Simulation summary

FeBi2 (I4/mcm) was studied in DFT (LDA), where its mean atomic volume equals 21.5 Å³ per atom. Within DFT-PBEsol, tin dioxide (SnO2) (P3221) is found to have a mean atomic volume of 16.7 Å³ per atom. As measured, SnO2 (P42/mnm) has a volume of 11.91 Å³/atom (diffraction). Within DFT-PBEsol, CsH2P (Amm2) is found to have a mean atomic volume of 20.8 Å³ per atom. PdPt2Te6 (R-3) was studied in DFT (LDA), where its mean atomic volume equals 23.8 Å³ per atom.